Computed values

formula; space group; method; volume [Å³ per atom]; experiment
zircon-type NdCrO4; -; r²SCAN+U; 14; volume 14.26 Å³/atom (diffraction)
CrAsO4; #74; r²SCAN+U; 13; -